Simulation summary

Calculations on AgPtCu<sub>4</sub> [No. 216] with PET-OMAD-S (machine-learned potential) yield a lowest q = 0 optical phonon frequency ν<sub>opt</sub> (minus sign if imaginary) of 63.76 cm-1.
With MACE-MPA-0 (machine-learned potential), we obtain for Rb<sub>2</sub>PbI<sub>4</sub> [No. 12] a lowest q = 0 optical phonon frequency ν<sub>opt</sub> (minus sign if imaginary) of 31.68 cm-1.
Calculations on RhNiSi<sub>2</sub> [No. 99] with SevenNet-l3i5 (machine-learned potential) (remark: doubtful: it relaxed to a cell whose proportions differ from the given one's by over 8%) yield a lowest q = 0 optical phonon frequency ν<sub>opt</sub> (minus sign if imaginary) of 149.4 cm-1.
Calculations on CuAl [No. 62] with PET-OMat-S (machine-learned potential) yield a lowest q = 0 optical phonon frequency ν<sub>opt</sub> (minus sign if imaginary) of 34.55 cm-1.
With rev-vdW-DF2, we obtain for SrGe<sub>2</sub>Te<sub>3</sub> [No. 164] a lowest q = 0 optical phonon frequency ν<sub>opt</sub> (minus sign if imaginary) of -57.75 cm-1.
With PET-OMat-S (machine-learned potential), we obtain for Sc<sub>2</sub>Ru<sub>3</sub>Sn [No. 164] a lowest q = 0 optical phonon frequency ν<sub>opt</sub> (minus sign if imaginary) of 123.0 cm-1.
Calculations on Hf<sub>2</sub>NbV<sub>5</sub>S<sub>12</sub> [No. 1] (under biaxial strain of +2.4% in the (001) plane) with DFT-PBEsol yield a lowest q = 0 optical phonon frequency ν<sub>opt</sub> (minus sign if imaginary) of 62.38 cm-1.
Calculations on tribromoborane [No. 176] (P = 3 GPa) with rVV10 yield a lowest q = 0 optical phonon frequency ν<sub>opt</sub> (minus sign if imaginary) of 48.92 cm-1.
With PET-OMat-S (machine-learned potential), we obtain for BaZn<sub>4</sub>La [No. 216] a lowest q = 0 optical phonon frequency ν<sub>opt</sub> (minus sign if imaginary) of 72.90 cm-1.
With DFT-PBEsol, we obtain for chalcopyrite zinc tin phosphide [No. 122] (uniaxial strain ∥ [110]: -1.5%) a lowest q = 0 optical phonon frequency ν<sub>opt</sub> (minus sign if imaginary) of 78.89 cm-1, an average κ<sub>L</sub> at 300 K of 38.78 W/(m K), a κ<sub>lat</sub> ⊥ c at 300 K of 37.69 W/(m K), a lattice thermal conductivity parallel to c (300 K) of 40.97 W/(m K) and a direction-averaged lattice contribution to the thermal conductivity at 300 K with every element isotopically pure of 44.92 W/(m K). As measured, unstrained ZnSnP2 (I-42d) has a thermal conductivity of 4.2 W/(m K) (polycrystal, 300 K, flash thermal diffusivity).
Calculations on ordered Ga<sub>0.2</sub>Al<sub>0.8</sub>P [No. 82] with PET-MAD-S 1.6 (machine-learned potential) yield a lowest q = 0 optical phonon frequency ν<sub>opt</sub> (minus sign if imaginary) of 138.4 cm-1, an average κ<sub>L</sub> at 300 K of 39.81 W/(m K), a κ<sub>lat</sub> ⊥ c at 300 K of 40.28 W/(m K), a lattice thermal conductivity parallel to c (300 K) of 38.87 W/(m K) and a direction-averaged lattice contribution to the thermal conductivity at 300 K with every element isotopically pure of 40.68 W/(m K).
Calculations on ordered Mg<sub>1.75</sub>Zn<sub>0.25</sub>Sn [No. 215] with SevenNet-0 (machine-learned potential) yield a lowest q = 0 optical phonon frequency ν<sub>opt</sub> (minus sign if imaginary) of 44.88 cm-1.
With DFT-PBEsol, we obtain for BaCuGa [No. 129] a lowest q = 0 optical phonon frequency ν<sub>opt</sub> (minus sign if imaginary) of 17.80 cm-1.
Calculations on La3Ga2 [I4/mmm] (-1.5% biaxial strain in the (001) plane) with DFT-PBEsol yield a lowest q = 0 optical phonon frequency ν<sub>opt</sub> (minus sign if imaginary) of 48.09 cm-1.
With BEEF-vdW, we obtain for Hf5Co [P4/mmm] a lowest q = 0 optical phonon frequency ν<sub>opt</sub> (minus sign if imaginary) of 49.02 cm-1.
Calculations on CdHg2Zn2Se5 [I-4m2] (-2% biaxial strain in the (001) plane) with PET-OMat-S (machine-learned potential) yield a lowest q = 0 optical phonon frequency ν<sub>opt</sub> (minus sign if imaginary) of 21.51 cm-1.
Calculations on germanium(IV) sulfide [No. 72] (fixed SiS<sub>2</sub> cell) with DFT (LDA) yield a lowest q = 0 optical phonon frequency ν<sub>opt</sub> (minus sign if imaginary) of 89.31 cm-1.
Calculations on ordered ZrS<sub>1.75</sub>Te<sub>0.25</sub> [No. 160] (fixed Sn<sub>4</sub>S<sub>7</sub>Te cell) with DFT-PBEsol yield a lowest q = 0 optical phonon frequency ν<sub>opt</sub> (minus sign if imaginary) of 57.71 cm-1.
Calculations on potassium fluorozirconate [No. 162] with DFT-r2SCAN yield a lowest q = 0 optical phonon frequency ν<sub>opt</sub> (minus sign if imaginary) of -37.82 cm-1, a relative permittivity ε<sub>r</sub> (electronic contribution, averaged over directions) of 1.962, a long-wavelength refractive index n<sub>∞</sub> averaged over polarisation directions of 1.401 and a birefringence (n<sub>e</sub> − n<sub>o</sub>) of -0.003. Experimentally, K2ZrF6 (monoclinic, C2/c) has a refractive index of 1.455 (at 589 nm).
With PET-OMAD-S (machine-learned potential), we obtain for ordered InAs<sub>0.4</sub>Sb<sub>0.6</sub> [No. 160] ((11-20)-plane biaxial strain: +1.5%, cell clamped out of plane) a lowest q = 0 optical phonon frequency ν<sub>opt</sub> (minus sign if imaginary) of 26.35 cm-1.
With SG4, we obtain for Pb<sub>3</sub>SnS<sub>4</sub> [No. 166] a lowest q = 0 optical phonon frequency ν<sub>opt</sub> (minus sign if imaginary) of 41.15 cm-1.
With SevenNet-l3i5 (machine-learned potential), we obtain for Al<sub>7</sub>P<sub>2</sub>As<sub>3</sub>Sb<sub>2</sub> [No. 160] a lowest q = 0 optical phonon frequency ν<sub>opt</sub> (minus sign if imaginary) of 34.72 cm-1.
Calculations on ZrPt<sub>2</sub> [No. 71] with DFT-HSE06 yield a lowest q = 0 optical phonon frequency ν<sub>opt</sub> (minus sign if imaginary) of 86.71 cm-1.
With DFT-PBEsol, we obtain for Hf5Cd [P4/mmm] (+2% uniaxial strain along [100]) a lowest q = 0 optical phonon frequency ν<sub>opt</sub> (minus sign if imaginary) of 53.13 cm-1.